Calculated properties

- Gd₂₄YGa₇O₄₈ in Cm: DFT (r2SCAN) shear modulus 59 GPa, Young's modulus 155 GPa
- ordered Mg₀.₅Hg₀.₂₅Cd₀.₂₅Se in I-42m: DFT (r2SCAN) energy of formation -0.98 eV per atom
- η-Hf₃N₂(0001) slab: DFT (r2SCAN) (remark: on (0001), next to Hf) barrier to splitting adsorbed H2O in r2SCAN 0.21 eV, transition-state energy for splitting H2O in r2SCAN -0.726 eV, energy of H2O's fragments side by side in r2SCAN -3.97 eV
- β-NaFeO2-type ZnGeN₂(010) slab, against: GaN: r²SCAN+rVV10 semilocal ionisation energy 6.32 eV, semilocal electron affinity 4.06 eV
- TaRu₇ in P-6m2, dilute Ga solute: DFT (r2SCAN) heat of solution of Ga -0.60 eV, heat of solution of Ga at saturation 0.96 eV, change of volume by one atom of Ga 0.7 Å³
- GdAlO₃ perovskite: hybrid DFT (HSE06) calculated least direct gap 6.83 eV [experimental value: optical gap = 7.08 eV (host exciton energy)]
- LaCoGe₂(131) slab in Cmcm: RPBE adsorption energy of H by RPBE -0.23 eV, adsorption energy of OH by RPBE -0.91 eV, adsorption energy of H less that of OH by RPBE 0.67 eV
- Mn24BrF47 in P1: r²SCAN+U net moment 0.00 μB per atom
- ordered Cd₀.₆Zn₀.₄Te₀.₂Se₀.₈(152) slab in Imm2: r²SCAN+rVV10 surface energy 0.44 J/m²
- HfCoGa in P-62m: DFT (r2SCAN) root-mean-square Fermi velocity 2.59 10⁵ m/s, plasma frequency along a 2.20 eV, plasma frequency along b 2.20 eV, plasma frequency along c 3.26 eV
- FeB-type HfSi in Pnma: DFT (r2SCAN) mean energy of a set of vacancies 2.31 eV
- witherite (BaCO3) in Pnma, (100) surface: r²SCAN+rVV10 surface energy 0.59 J/m²
- ScNi₂ in Fd-3m: DFT (r2SCAN) bulk modulus 156 GPa
- RuAsTe in P2₁/c: DFT (r2SCAN) density 8.44 g/cm³, energy above competing phases -51 meV/atom, cohesive energy 4.28 eV/atom [experimental value: density = 8.58 g/cm³ (arsenopyrite type, 298 K, X-ray density)]
- BeGa2S4 in I-4: DFT (r2SCAN) energy of formation -0.94 eV per atom
- Li₃GdS₃ in P-31m: hybrid DFT (HSE06) calculated least direct gap 3.94 eV, calculated band gap with spin-orbit coupling 3.67 eV